Calculated properties

Q: What does WC give for Ga(Bi) (site 2 of 2) in a sheet of Bi2SbScTe6 (1 out of 4) (remark: doubtful)?
A: The IP is 5.1 eV.

Task: estimate the LDA result for a sheet of BrMoTe4 (No. 2) (2-layer).
Answer: IP 5.2 eV

Task: estimate the vdW-DF2 result for GaInO4Zn (11-20) (No. 160) (thickness t = 6.6 Å).
Answer: IP 6.6 eV

Task: estimate the PBE result for the (10-10) surface of TiSiC2 (P63mc) (11.2 Å film).
Answer: IP 4.9 eV

Q: What does HSE06@PBE give for a sheet of MgO2Sn (No. 39) (1L nanosheet)?
A: The IP is 5.8 eV.

Q: What does BLYP+D3(BJ) give for ilmenite-type MgO3Sn (0001) (No. 148) (thickness t = 19.0 Å)?
A: The IP is 5.8 eV.

Q: What does r²SCAN give for chalcopyrite CuInSe2 (110) (thickness t = 8.2 Å)?
A: The IP is 5.2 eV.
Measurements on CuInSe2 (I-42d) find an ionisation energy of 5.65 eV (single crystal, (011) face, photoelectron spectroscopy).

Q: What does PBEsol give for a sheet of HfSe2?
A: The IP is 5.5 eV.

Task: estimate the PBE0@PBE result for the (11-20) surface of MgZnO2 (P3m1) (6.6 Å film).
Answer: IP 7.7 eV

Q: What does r2SCAN+D3(BJ) give for a sheet of HLiO (No. 129) (2-layer)?
A: The IP is 5.3 eV.

Task: estimate the PBEsol result for a sheet of ordered As2Se1.5S1.5 (remark: doubtful).
Answer: IP 5.4 eV

Task: estimate the LDA result for Ag2GeS3 (100) (No. 36) (thickness t = 17.5 Å).
Answer: IP 5.7 eV

Task: estimate the HSE03 result for a sheet of Cl6LuY.
Answer: IP 9.2 eV

Q: What does r2SCAN+D3(BJ) give for a sheet of ordered In0.5Ga0.5Se (No. 156) (2-layer) (remark: doubtful)?
A: The IP is 6.0 eV.

Task: estimate the PBE result for a (100) film of HfO2 (film thickness ~7 Å).
Answer: IP 5.8 eV

Task: estimate the PBEsol result for AlAsGa2P2 (010) (No. 8) (thickness t = 5.9 Å).
Answer: IP 5.4 eV